Computed values

mäkinenite (nickel monoselenide) was studied in LDA, where its volume equals 14.9 Å³/atom. In the lab, NiSe (P63/mmc) shows a volume of 15.55 Å³/atom (diffraction).

NbTaO₄ (space group Cmmm, no. 65) was studied in PET-OMat-S (machine-learned potential), where its bulk modulus equals 232 GPa.